DFT results

Sn2Ge5Se7 (R-3m) was studied in r2SCAN meta-GGA, where its volume equals 23.5 Å³ per atom.
LiO2Ta (R3m, #160) was studied in DFT (PBEsol), where its volume equals 9.5 Å³ per atom.
Within r2SCAN meta-GGA, C3Cr2Hf2 (C2/m, #12) is found to have a volume of 11.6 Å³ per atom.
Y5Ti3N8 (R-3m) was studied in HSE06 hybrid DFT, where its volume equals 12.3 Å³ per atom.
In experiments on FeNi (P4/mmm), the volume is 11.49 Å³/atom (diffraction). L10 FeNi (P4/mmm) was studied in MACE-MPA-0 (machine-learned potential), where its volume equals 11.4 Å³ per atom.
In experiments on U3Si (I4/mcm), the volume is 19.77 Å³/atom (diffraction). tetragonal triuranium silicide was studied in HSE06 hybrid DFT, where its volume equals 18.6 Å³ per atom.
Within DFT (PBEsol), C5CrMo2W2 (Amm2, #38) is found to have a volume of 9.8 Å³ per atom.
Within SevenNet-0 (machine-learned potential), Co5Ru2 (R-3m, #166) is found to have a volume of 12.2 Å³ per atom.
Within DFT (PBE), As2CoMn2Rh (Pm, #6) is found to have a volume of 13.9 Å³ per atom.
Within DFT (PBEsol), Pt3Te2 (R32, #155) is found to have a volume of 20.8 Å³ per atom.
Within r2SCAN+rVV10, AsINi2 (R3m, #160) (external pressure of 0.5 GPa) is found to have a volume of 19.8 Å³ per atom.
Ag2O6SnW (R3, #146) was studied in HSE06 hybrid DFT, where its volume equals 13.9 Å³ per atom.
Within DFT (PBEsol), ordered HgTe0.5S0.5 (P4/mmm, #123) is found to have a volume of 24.0 Å³ per atom.
Within HSE06+D3, nitrous oxide (Pnma, #62) (external pressure of 2 GPa) is found to have a volume of 13.5 Å³ per atom.
Within DFT (PBEsol), AsCd2GeP3Si (P1, #1) is found to have a volume of 22.2 Å³ per atom.
Within r2SCAN meta-GGA, AuLuOS (Cmme, #67) is found to have a volume of 17.1 Å³ per atom.
Within SOGGA, Ta2GaGe (P63/mmc) is found to have a volume of 17.5 Å³ per atom.
Mg6Se5Te (C2/m, #12) was studied in PET-OMat-S (machine-learned potential), where its volume equals 21.9 Å³ per atom.
Within r2SCAN+D3(BJ), GaSeTeTl (P-6m2, #187) ((0001)-plane biaxial strain: -1.5%) is found to have a volume of 29.7 Å³ per atom.
Hg2Zn2S3Te (P4mm) was studied in PET-OMat-S (machine-learned potential), where its volume equals 22.9 Å³ per atom.
Experimentally, unstrained C9H9NO2 (P-1) has a volume of 9.22 Å³/atom (150 K, diffraction). C9H9NO2 (P-1, #2) ((001)-plane biaxial strain: -1.2%) was studied in rVV10, where its volume equals 8.6 Å³ per atom.
When PuRh3 (Pm-3m) is measured, the volume is 16.11 Å³/atom (diffraction). PuRh3 (Pm-3m) was studied in HSE06 hybrid DFT, where its volume equals 15.7 Å³ per atom.
Within EAM (force field), Al5Pt3 (Cmmm, #65) (remark: doubtful: it relaxed to a cell whose proportions differ from the given one's by over 8%) is found to have a volume of 15.3 Å³ per atom.
As measured, unstrained SrO2 (I4/mmm) has a volume of 13.76 Å³/atom (diffraction). Within DFT (PBEsol), SrO2 (Pnma) (+1.5% biaxial strain in the (010) plane) is found to have a volume of 17.4 Å³ per atom.